compound; space group; method; result
indium chromium telluride In2CrTe4; C2, no. 5; r2SCAN+rVV10; formation enthalpy -0.33 eV per atom
Ba5Bi2O9(O2); Amm2, no. 38; r²SCAN; "mass per unit volume 6.90 g cm⁻³; signed distance to the hull of all other phases (positive above) 53 meV/atom; cohesive energy (E_coh) 4.64 eV per atom"
TmCo2Ir2B4; P42; PBE; compression modulus 232 GPa
thallium calcium oxide Tl6Ca2O5; C2/m, no. 12; r2SCAN+rVV10; "mass per unit volume 9.04 g cm⁻³; cohesive energy (E_coh) 3.99 eV per atom"
Li2FeCrS4; P2/m; r²SCAN; "mass per unit volume 3.25 g cm⁻³; cohesive energy (E_coh) 3.96 eV per atom"
strontium yttrium gold silicide SrYAu2Si2; P-6m2, no. 187; r²SCAN; "G 36 GPa; Young's modulus of elasticity 95 GPa"
tantalum vanadium oxide Ta2VO6; P4_2/mnm, no. 136; HSE06; "computed E_g^dir 1.63 eV; mass per unit volume 8.11 g cm⁻³"
palladium thorium oxide PdTh2O5; C2/m, no. 12; a Pourbaix diagram (r2SCAN, with tabulated energies of ions and oxides); "max. dissolved or volatilized atom fraction (O and H not counted, pH 1, E = −0.7 to 0.7 V) 67 %; PBR based on oxygen-containing solid products at the largest decomposition driving force (pH 1, −0.7 to 0.7 V) 0.0; maximum Pourbaix decomposition energy at pH 1 from −0.7 to 0.7 V 0.53 eV per atom"